{"compound": "V4La3O12", "space_group": "Pmm2", "method": "PBE", "volume [Å³ per atom]": 12.0}
{"compound": "L12 Rh3Zr", "method": "r²SCAN", "volume [Å³ per atom]": 15.2, "experimental value": "volume = 14.68 Å³/atom (diffraction)"}
{"compound": "CaNiMnO5", "space_group": "P-1", "method": "r²SCAN+U", "volume [Å³ per atom]": 11.3}
{"compound": "TlBF4", "space_group": "Fm-3m", "method": "r²SCAN", "volume [Å³ per atom]": 18.5, "experimental value": "TlBF4 (Pnma): volume = 16.17 Å³/atom (diffraction)"}
{"compound": "P3O2Cl2F9", "space_group": "P1", "method": "r²SCAN+D4", "volume [Å³ per atom]": 16.6}
{"compound": "Rh2Se3", "space_group": "Pbcn", "method": "r²SCAN+rVV10", "volume [Å³ per atom]": 18.1}
{"compound": "Te4I3Cl", "space_group": "P-1", "method": "r²SCAN+D4", "volume [Å³ per atom]": 39.3}
{"compound": "Cu3TeS3Cl", "space_group": "R3m", "method": "PBE", "volume [Å³ per atom]": 20.6, "experimental value": "volume = 20.25 Å³/atom (diffraction)"}
{"compound": "VLaON2", "space_group": "Pc", "method": "r²SCAN+D4", "volume [Å³ per atom]": 12.0}
{"compound": "K3RbCl4", "space_group": "Pm-3m", "method": "r²SCAN+rVV10", "volume [Å³ per atom]": 31.6}
{"compound": "SBr2", "space_group": "I-42d", "method": "r²SCAN+rVV10", "volume [Å³ per atom]": 30.0}
{"compound": "CsCdN3O6", "space_group": "R3", "method": "PBE", "volume [Å³ per atom]": 15.9, "experimental value": "volume = 14.77 Å³/atom (diffraction)"}
{"compound": "V3ScKO5", "space_group": "R3m", "method": "r²SCAN+U", "volume [Å³ per atom]": 11.4}
{"compound": "SnBaCs2Te4", "space_group": "I-42m", "method": "r²SCAN+rVV10", "volume [Å³ per atom]": 42.5}
{"compound": "Cs3BAs2", "space_group": "Immm", "method": "PBE", "volume [Å³ per atom]": 41.9}
{"compound": "CoSr2BaO5", "space_group": "I4/mcm", "method": "r²SCAN", "volume [Å³ per atom]": 15.3}
{"compound": "Bi2RbIF6", "space_group": "P-3m1", "method": "r²SCAN+rVV10", "volume [Å³ per atom]": 18.3}
{"compound": "K3NaO2", "space_group": "P42/mcm", "method": "r²SCAN", "volume [Å³ per atom]": 21.1}
{"compound": "Li2NaBN2", "space_group": "P4_2/mnm", "method": "PBE", "volume [Å³ per atom]": 11.0}
{"compound": "Cr5NaSe8", "space_group": "C2/m", "method": "r²SCAN", "volume [Å³ per atom]": 21.5}
{"compound": "Zr5Ca2O12", "space_group": "P1", "method": "PBE", "volume [Å³ per atom]": 12.9}
{"compound": "Ni2MgP", "space_group": "Pnma", "method": "r²SCAN", "volume [Å³ per atom]": 12.6}
{"compound": "RbVF3", "space_group": "P63/mmc", "method": "r²SCAN+U", "volume [Å³ per atom]": 15.5, "experimental value": "RbVF3 (Pm-3m): volume = 14.63 Å³/atom (diffraction)"}
{"compound": "InKBr2", "space_group": "Fm-3m", "method": "r²SCAN+rVV10", "volume [Å³ per atom]": 30.5}
{"compound": "HgK2S2", "space_group": "Pbcm", "method": "r²SCAN+rVV10", "volume [Å³ per atom]": 29.7}
{"compound": "ReFeF7", "space_group": "P1", "method": "r²SCAN+U", "volume [Å³ per atom]": 14.6}
{"compound": "Sr2CuWO6", "space_group": "I4/m", "method": "PBE", "volume [Å³ per atom]": 12.8, "experimental value": "volume = 12.32 Å³/atom (diffraction)"}
{"compound": "V2PdHgS4", "space_group": "C2/m", "method": "r²SCAN", "volume [Å³ per atom]": 18.7}
{"compound": "PaBaOF5", "space_group": "C2", "method": "r²SCAN", "volume [Å³ per atom]": 15.2}
{"compound": "ThCo2Ge2", "space_group": "I4/mmm", "system": "no spin", "method": "r²SCAN", "volume [Å³ per atom]": 16.4}
{"compound": "Co3SmB2", "space_group": "P6/mmm", "system": "no spin", "method": "PBE", "volume [Å³ per atom]": 11.1, "experimental value": "Co3SmB2 (P6/mmm): volume = 11.29 Å³/atom (diffraction)"}
{"compound": "NiLuP", "space_group": "P6_3/mmc", "method": "r²SCAN", "volume [Å³ per atom]": 15.8}